Computed values

EAM (force field) run on Co2Pt4Ni3 (C2/m) finished: min. optical phonon freq. at Γ (imag. as negative) = 61.88 cm-1
MACE-MPA-0+D3(BJ) (machine-learned potential) run on GeTe (P21) (remark: doubtful: this method may have relaxed the cell to another structure than the given one) finished: Voigt–Reuss–Hill shear modulus = 13.88 GPa, VRH Young's modulus = 35.28 GPa [experiment: GeTe (R3m): shear modulus = 20 GPa (resonant ultrasound spectroscopy at room temperature), Young's modulus = 50.9 GPa (resonant ultrasound spectroscopy at room temperature)]
r2SCAN run on FeIr2Rh (Pmm2), (110) facet, 8.7 Å film (remark: not the ground state) finished: electronic density of states near the Fermi level (within about 0.2 eV) = 1.110 states/eV per atom, spin polarization P close to the Fermi level = -2.93 %, largest single-site spin moment (m_max) = 3.269 Bohr magnetons
DD-RSH-CAM run on KMnCl3 (P-1), Fe substituting for Mn, 1 in 6 (remark: doubtful) finished: calculated largest energy gap near the Fermi level = 7.854 eV
r²SCAN+rVV10 run on Cd2Zn3S4Se (Imm2) finished: hole conductivity effective mass (directional harmonic mean) = 0.405 m_0
PBEsol run on Hf2Mn3Fe (R-3m), neutral Mn-on-Hf antisite, 24-atom cell finished: spin polarization P close to the Fermi level = 15.37 %, M_tot per cell = 16.82 Bohr magnetons, largest single-site spin moment (m_max) = 3.150 Bohr magnetons
OFR2 run on SrPd3Si (P4/nmm), neutral vacancy on the strontium sublattice, 40-atom cell finished: electronic density of states near the Fermi level (within about 0.4 eV) = 0.420 states/eV per atom
r2SCAN run on Ga6N3PAs2 (P31m) finished: mass density = 5.425 g cm⁻³, mean nearest-neighbour (NN) spacing = 2.087 angstrom, lattice constant a = 6.177 angstrom, c lattice constant = 5.940 angstrom, ⟨dNN⟩ for Ga = 2.043 angstrom
SevenNet-l3i5 (machine-learned potential) run on La3ScO (R-3m), sulfur-on-oxygen substitution, 1 in 7 finished: substitution energy E_sub = 2.22 eV
r2SCAN run on Sn3SeTe2 (P-3m1), (11-20) facet, 4.4 Å film finished: surface formation energy = 0.16 J/m²
HISS run on Zr2CoNiBi2 (P-4m2) (remark: doubtful) finished: ΔH_mix relative to ZrNiBi (F-43m) and ZrCoBi (F-43m) = -4.384 meV atom⁻¹
r2SCAN run on ScPd6Ga2 (C2/m) finished: atomic volume = 15.3 Å^3/atom
mBEEF run on Nb3W4 (R-3m), (0001) facet, 12.9 Å film finished: electronic density of states near the Fermi level (within about 0.2 eV) = 0.713 states/eV per atom
r2SCAN run on Ni2CuAl5 (R3m), (11-20) facet, 5.6 Å film finished: surface formation energy = 1.39 J/m²
SOGGA run on Ba2NiF6 (P-3m1), (0001) facet, 9.0 Å film finished: conduction band minimum below the vacuum level = 2.22 eV
WC run on Mg7ZnO8 (Pmmm), phosphorus-on-oxygen substitution (site 1 of 4), 1 in 16 (remark: doubtful) finished: M_tot per cell = 0.500 Bohr magnetons, largest single-site spin moment (m_max) = 0.254 Bohr magnetons
r²SCAN+rVV10 run on HfZr2N3 (P-6m2), neutral interstitial nitrogen, 48-atom cell finished: electronic density of states near the Fermi level (within about 0.4 eV) = 0.236 states/eV per atom
HSE06 run on Y2FeNiGe4 (Amm2), (010) facet, 4.1 Å film finished: calculated band-gap energy = 0.00 eV
HSE06 run on GeS2 (Fdd2), Sn substituting for Ge (site 1 of 2), 1 in 12 finished: calculated largest energy gap near the Fermi level = 3.538 eV, calculated HOMO-LUMO energy gap ΔEHL = 3.538 eV [experiment: undoped GeS2 (phase not stated): band gap = 3.4 eV]
PBEsol run on Ir2Ni5Ga (Fmmm) finished: atomic volume = 11.7 Å^3/atom
r²SCAN+D3(BJ)-ATM run on IrO3 (R-3c), (11-20) facet, 12.0 Å film finished: electronic density of states near the Fermi level (within about 0.2 eV) = 0.490 states/eV per atom
HSE06 run on HfTiCu3 (P4/nmm), (100) facet, 7.9 Å film (remark: doubtful: it includes the strain energy of another functional's geometry) finished: surface formation energy = 2.10 J/m²
LDA run on YZrAs (P4/nmm), phosphorus-on-arsenic substitution, 1 in 8 finished: electronic density of states near the Fermi level (within about 0.4 eV) = 0.820 states/eV per atom
mBEEF run on La2Pd2Te (P4/mbm), (100) facet, 3.9 Å film finished: electronic density of states near the Fermi level (within about 0.2 eV) = 0.317 states/eV per atom
HSE06 run on Sc4ZnS2 (Cmcm), neutral Sc vacancy (next to 2 S and 2 Zn), 28-atom cell finished: electronic density of states near the Fermi level (within about 0.4 eV) = 0.479 states/eV per atom
r2SCAN run on Cu2Ti3O8 (C2/m), neutral Ti vacancy (site 2 of 2), 26-atom cell (remark: not the ground state) finished: M_tot per cell = 4 Bohr magnetons, largest single-site spin moment (m_max) = 0.924 Bohr magnetons
r²SCAN+SOC run on Mg2Au (Pnma), neutral magnesium antisite on the gold site, 24-atom cell, Au-rich (remark: doubtful: it includes the strain energy of another functional's geometry) finished: ΔEf = 2.73 eV
HSE12 run on VW2Si6 (I4/mmm), Ta substituting for V, 1 in 4 finished: electronic density of states near the Fermi level (within about 0.4 eV) = 0.170 states/eV per atom
HSE06 run on TaNbMoP3 (Cm), neutral tantalum antisite on the molybdenum site, 36-atom cell, from the pure elements (remark: doubtful: it includes the strain energy of another functional's geometry) finished: ΔEf = -1.01 eV
LDA run on Pb2Sn2S3Se (R-3m), (10-10) facet, 6.0 Å film (remark: doubtful: it includes the strain energy of another functional's geometry) finished: surface formation energy = 0.51 J/m²
HSE06 run on IrRhCo2 (I-4m2), (100) facet, 7.2 Å film finished: calculated band-gap energy = 0.00 eV
PET-OMAD-S (machine-learned potential) run on Zr6N7Br (R3), middle pair (remark: doubtful: the cells may differ in a second way, such as a distortion that only some of them made, so their differences needn't come from the stated change) finished: pair interaction energy (negative = attractive) = -1.563 eV